Hf2ZrTiN4 (C2/m), +1.5% biaxial strain in the (100) plane | r²SCAN | unit cell dimension a: 10.38 Å | length of lattice vector b: 3.217 Å | length of lattice vector c: 5.574 Å | density: 10.01 g cm⁻³ | mean nearest-neighbor separation: 2.215 Å | shortest Ti–X distance (X in the first shell): 2.246 Å
HfTa2VC3 (R3m), +1% biaxial strain in the (0001) plane | r²SCAN | unit cell dimension a: 3.151 Å | length of lattice vector c: 30.09 Å | density: 12.08 g cm⁻³ | mean nearest-neighbor separation: 2.174 Å | shortest Ta–X distance (X in the first shell): 2.218 Å | maximum first-shell bond length around tantalum: 2.310 Å
HfSn4S4Se6 (P3m1), -1% biaxial strain in the (0001) plane | r2SCAN+D3(BJ) | unit cell dimension a: 3.710 Å | length of lattice vector c: 30.76 Å | density: 5.686 g cm⁻³ | mean nearest-neighbor separation: 2.629 Å | shortest Se–X distance (X in the first shell): 2.668 Å | maximum first-shell bond length around selenium: 2.680 Å
LaLuP2 (R-3m), P2/m order with 50% unlike pairs | r²SCAN | unit cell dimension a: 4.099 Å | length of lattice vector c: 20.09 Å | density: 6.400 g cm⁻³ | mean nearest-neighbor separation: 2.863 Å
fluorite-type PbO2, at 1.5 GPa | r²SCAN | unit cell dimension a: 5.314 Å | density: 10.59 g cm⁻³ | mean nearest-neighbor separation: 2.301 Å | shortest O–X distance (X in the first shell): 2.301 Å | maximum first-shell bond length around oxygen: 2.301 Å | volumetric strain: -0.899 %; vs measured: PbO2 (fluorite, Fm-3m) at ambient pressure: a = 5.349 Å; PbO2 (plattnerite, P42/mnm) at ambient pressure: density 9.42 g/cm³ (natural mineral)
W4S3Se5 (Pm), -0.8% biaxial strain in the (001) plane | r2SCAN+D3(BJ) | unit cell dimension a: 5.581 Å | length of lattice vector b: 3.223 Å | length of lattice vector c: 12.87 Å | density: 8.796 g cm⁻³ | mean nearest-neighbor separation: 2.453 Å | shortest Se–X distance (X in the first shell): 2.517 Å
FePd4Ni4 (C2/m), -2% biaxial strain in the (100) plane | GGA-PBEsol | unit cell dimension a: 8.250 Å | length of lattice vector b: 3.657 Å | length of lattice vector c: 7.612 Å | density: 10.80 g cm⁻³ | mean nearest-neighbor separation: 2.503 Å | shortest Fe–X distance (X in the first shell): 2.526 Å
Ga2SiGeO6 (P31m) | HSE06 | unit cell dimension a: 4.908 Å | length of lattice vector c: 5.760 Å | density: 4.646 g cm⁻³ | mean nearest-neighbor separation: 1.766 Å | shortest O–X distance (X in the first shell): 1.643 Å | maximum first-shell bond length around oxygen: 1.944 Å
PdAgB2F8 (P-3m1) | r²SCAN | unit cell dimension a: 5.145 Å | length of lattice vector c: 7.407 Å | density: 3.793 g cm⁻³ | mean nearest-neighbor separation: 1.582 Å
In5P4Sb (I-4m2), +0.75% uniaxial strain along [001] | r²SCAN | unit cell dimension a: 4.259 Å | length of lattice vector c: 30.34 Å | density: 4.946 g cm⁻³ | mean nearest-neighbor separation: 2.597 Å | shortest Sb–X distance (X in the first shell): 2.772 Å | maximum first-shell bond length around antimony: 2.772 Å
YbPt (Pm-3m) | r²SCAN (remark: doubtful) | unit cell dimension a: 3.440 Å | mean nearest-neighbor separation: 2.979 Å | shortest Pt–X distance (X in the first shell): 2.979 Å | maximum first-shell bond length around platinum: 2.979 Å
Sn5Ge3Si4 (P3m1) | r²SCAN | unit cell dimension a: 4.183 Å | length of lattice vector c: 21.01 Å | density: 4.819 g cm⁻³ | mean nearest-neighbor separation: 2.522 Å
C12H12S4 (P21/c) | r2SCAN+D3(BJ) | unit cell dimension a: 6.280 Å | length of lattice vector b: 14.01 Å | length of lattice vector c: 12.79 Å | density: 1.684 g cm⁻³ | mean nearest-neighbor separation: 1.238 Å | conventional-cell β: 94.28 degrees
WRuIr2O8 (Cmm2) | r²SCAN | unit cell dimension a: 6.451 Å | length of lattice vector b: 6.559 Å | length of lattice vector c: 6.203 Å | density: 10.09 g cm⁻³ | mean nearest-neighbor separation: 1.952 Å | shortest Ru–X distance (X in the first shell): 1.964 Å
CuCrTe2 (R-3m), at 8 GPa | GGA-PBEsol | unit cell dimension a: 3.475 Å | length of lattice vector c: 23.88 Å | density: 7.396 g cm⁻³ | mean nearest-neighbor separation: 2.429 Å | shortest Cu–X distance (X in the first shell): 2.385 Å | maximum first-shell bond length around copper: 2.385 Å
GeCl3 (R-3), at 4 GPa | HSE06+D3 | unit cell dimension a: 5.889 Å | length of lattice vector c: 19.73 Å | density: 3.009 g cm⁻³ | mean nearest-neighbor separation: 2.107 Å | shortest Ge–X distance (X in the first shell): 2.107 Å | maximum first-shell bond length around germanium: 2.107 Å
NbSe2Cl2, two-dimensional structure, +1% uniaxial strain in its plane, at right angles to a shortest lattice vector | HSE06 | unit cell dimension a: 6.345 Å | length of lattice vector b: 11.50 Å | mean nearest-neighbor separation: 2.463 Å | separation of the outermost nuclei along the surface normal: 4.321 Å | shortest Nb–X distance (X in the first shell): 2.593 Å | maximum first-shell bond length around niobium: 2.951 Å
Fe2B (I4/mcm) | GGA-PBEsol | unit cell dimension a: 4.988 Å | length of lattice vector c: 4.159 Å | density: 7.865 g cm⁻³ | mean nearest-neighbor separation: 2.115 Å | shortest B–X distance (X in the first shell): 2.079 Å | maximum first-shell bond length around boron: 2.133 Å; vs measured: a = 5.109, c = 4.248 Å (CuAl2 type), density 7.336 g/cm³ (X-ray)
LiSeAsS (Cm), -0.5% biaxial strain in the (100) plane | HSE06 | unit cell dimension a: 5.425 Å | length of lattice vector b: 5.279 Å | length of lattice vector c: 5.649 Å | density: 3.967 g cm⁻³ | mean nearest-neighbor separation: 2.361 Å | shortest S–X distance (X in the first shell): 2.176 Å
Hf4TiW (Amm2) | r²SCAN | unit cell dimension a: 3.350 Å | length of lattice vector b: 4.834 Å | length of lattice vector c: 15.10 Å | density: 12.84 g cm⁻³ | mean nearest-neighbor separation: 2.860 Å
HfS2Br2 (C2/m) | HSE06+D3 | unit cell dimension a: 6.694 Å | length of lattice vector b: 11.95 Å | length of lattice vector c: 7.124 Å | density: 5.013 g cm⁻³ | mean nearest-neighbor separation: 2.404 Å | conventional-cell β: 110.7 degrees
SeO2 (P1) | rev-vdW-DF2 | unit cell dimension a: 4.255 Å | length of lattice vector b: 4.419 Å | length of lattice vector c: 5.211 Å | density: 3.859 g cm⁻³ | mean nearest-neighbor separation: 1.712 Å | minimum pair distance r_min around Se sites: 1.646 Å; vs measured: SeO2 (selenolite, tetragonal, P42/mbc): density 4.161 g/cm³ (299 K, X-ray diffraction)
UCo2Ni2Sn (Imm2) | GGA-PBEsol | unit cell dimension a: 4.797 Å | length of lattice vector b: 4.950 Å | length of lattice vector c: 6.898 Å | density: 12.00 g cm⁻³ | mean nearest-neighbor separation: 2.544 Å | shortest Sn–X distance (X in the first shell): 2.829 Å
TaW3Se8 (Imm2), +1.5% uniaxial strain along [100] | r2SCAN+D3(BJ) | unit cell dimension a: 3.391 Å | length of lattice vector b: 25.86 Å | length of lattice vector c: 5.764 Å | density: 8.965 g cm⁻³ | mean nearest-neighbor separation: 2.537 Å | shortest W–X distance (X in the first shell): 2.524 Å
Fe3As2O8 (P-1), -1% biaxial strain in the (001) plane | HSE06 | unit cell dimension a: 5.154 Å | length of lattice vector b: 5.350 Å | length of lattice vector c: 6.813 Å | density: 4.478 g cm⁻³ | mean nearest-neighbor separation: 1.748 Å | shortest As–X distance (X in the first shell): 1.666 Å
CaPdGa (P21/c), +2% biaxial strain in the (100) plane | r²SCAN | unit cell dimension a: 5.830 Å | length of lattice vector b: 5.913 Å | length of lattice vector c: 8.089 Å | density: 5.663 g cm⁻³ | mean nearest-neighbor separation: 2.659 Å | shortest Ga–X distance (X in the first shell): 2.477 Å
orthorhombic Ti3Sn, -4.5% biaxial strain in the (001) plane | r²SCAN | unit cell dimension a: 5.475 Å | length of lattice vector b: 10.02 Å | length of lattice vector c: 4.873 Å | density: 6.518 g cm⁻³ | mean nearest-neighbor separation: 2.693 Å | shortest Ti–X distance (X in the first shell): 2.646 Å; vs measured: Ti3Sn (Cmcm): a = 5.87, b = 10.37, c = 4.76 Å (93 K, powder X-ray diffraction, on the paper's own axes); unstrained Ti3Sn (P63/mmc): density 6 g/cm³
SNF3 (Pnma), at 4 GPa | HSE06+D3 | unit cell dimension a: 6.756 Å | length of lattice vector b: 5.701 Å | density: 2.754 g cm⁻³ | mean nearest-neighbor separation: 1.479 Å | shortest N–X distance (X in the first shell): 1.398 Å | maximum first-shell bond length around nitrogen: 1.398 Å
Pd2CoNiSb8 (P-1), +1.5% biaxial strain in the (001) plane | r²SCAN | unit cell dimension a: 6.442 Å | length of lattice vector b: 6.500 Å | length of lattice vector c: 6.339 Å | density: 8.165 g cm⁻³ | mean nearest-neighbor separation: 2.582 Å | shortest Sb–X distance (X in the first shell): 2.526 Å
GaAl2Sb3 (P3m1) | r²SCAN | unit cell dimension a: 4.346 Å | length of lattice vector c: 21.51 Å | density: 4.615 g cm⁻³ | mean nearest-neighbor separation: 2.668 Å
MgMnSn (P4/nmm), spins alternating (001) planes | GGA-PBEsol | unit cell dimension a: 4.089 Å | length of lattice vector c: 6.674 Å | density: 5.892 g cm⁻³ | mean nearest-neighbor separation: 2.734 Å
TiNi5As (P4/mmm) | r²SCAN | unit cell dimension a: 3.622 Å | length of lattice vector c: 6.536 Å | density: 8.059 g cm⁻³ | mean nearest-neighbor separation: 2.402 Å